First-principles data

WC predicts that SnGeSeTe [Pm] (+5.4% shear strain between [100] and [010]) has a theoretical smallest valence-to-conduction band gap at the same k-point of 0.550 eV. GGA-PBE gives ordered InCl0.5Br0.5 [P4/mmm] a theoretical smallest valence-to-conduction band gap at the same k-point of 1.133 eV. As measured, Cu2O (Pn-3m) has a band gap of 2.17 eV (cuprite). GW (G0W0@PBE) predicts that cuprite Cu2O has a theoretical smallest valence-to-conduction band gap at the same k-point of 1.324 eV. HSE06@PBE predicts that orthorhombic ZnSiN2 (+0.75% uniaxial strain along [100]) has a theoretical smallest valence-to-conduction band gap at the same k-point of 5.210 eV.